{"compound": "vacancy-ordered double perovskite cesium hexachlorostannate(IV)", "method": "r²SCAN+SOC", "volume per atom [A^3/atom]": 32.0, "measured": "volume 30.97 Å³/atom (diffraction)"}
{"compound": "Ba2YInSe5 (barium yttrium indium selenide)", "space_group": "Cmc2_1, No. 36", "system": "(001)-plane biaxial strain: +0.5%", "method": "r²SCAN", "volume per atom [A^3/atom]": 30.5, "measured": "unstrained Ba2YInSe5 (Cmc21): volume 29.37 Å³/atom (153 K, diffraction)"}
{"compound": "Ga4PN3", "space_group": "P-43m, No. 215", "system": "pressurized to 15 GPa", "method": "LDA", "volume per atom [A^3/atom]": 12.0}
{"compound": "NaCrRhO4 (sodium chromium rhodium oxide)", "space_group": "Imma, No. 74", "method": "PBE+U", "volume per atom [A^3/atom]": 12.0}
{"compound": "BaSrTi2S6 (barium strontium titanium sulfide)", "space_group": "P-6m2, No. 187", "method": "PET-OMAD-S (machine-learned potential)", "volume per atom [A^3/atom]": 21.4}
{"compound": "zircon-type scandium orthophosphate", "space_group": "I4_1/amd, No. 141", "method": "PET-OMat-S (machine-learned potential)", "volume per atom [A^3/atom]": 10.8, "measured": "volume 10.43 Å³/atom (diffraction)"}
{"compound": "silver chromium disulfide (AgCrS2)", "space_group": "R3m, No. 160", "method": "MACE-MPA-0 (machine-learned potential)", "volume per atom [A^3/atom]": 18.8, "measured": "volume 18.11 Å³/atom (diffraction)"}
{"compound": "silicon dioxide (SiO2)", "space_group": "I4_1/amd, No. 141", "method": "RPBE", "volume per atom [A^3/atom]": 9.0, "measured": "SiO2 (P3221): volume 12.56 Å³/atom (diffraction)"}
{"compound": "ordered WSe1.5Te0.5", "space_group": "Pmn2_1, No. 31", "method": "PBE+D3(BJ)", "volume per atom [A^3/atom]": 21.1}
{"compound": "ordered WSe0.5Te1.5", "space_group": "Pm, No. 6", "system": "[010] axis strained uniaxially by +3%", "method": "rev-vdW-DF2", "volume per atom [A^3/atom]": 25.1}
{"compound": "hcp elemental silver", "space_group": "P6_3/mmc, No. 194", "method": "PBE", "volume per atom [A^3/atom]": 17.8, "measured": "volume 17.81 Å³/atom (diffraction)"}
{"compound": "CdInAlO4 (cadmium indium aluminum oxide)", "space_group": "Imma, No. 74", "method": "PET-OMat-S (machine-learned potential)", "volume per atom [A^3/atom]": 12.6}
{"compound": "La2RuAlO6 (lanthanum ruthenium aluminum oxide)", "space_group": "P4/mmm, No. 123", "system": "pressurized to 5 GPa", "method": "PBEsol", "volume per atom [A^3/atom]": 11.2}
{"compound": "ordered Hf0.25Zr0.75Se2", "space_group": "C2/c, No. 15", "method": "PBE", "volume per atom [A^3/atom]": 24.5}
{"compound": "delta-Ni3Sb", "system": "[001] axis strained uniaxially by +2%", "method": "PBE", "volume per atom [A^3/atom]": 13.1, "measured": "unstrained Ni3Sb (Pmmn): volume 13.02 Å³/atom (diffraction)"}
{"compound": "Al3P2As", "space_group": "P3m1, No. 156", "method": "PET-OMAD-S (machine-learned potential)", "volume per atom [A^3/atom]": 21.2}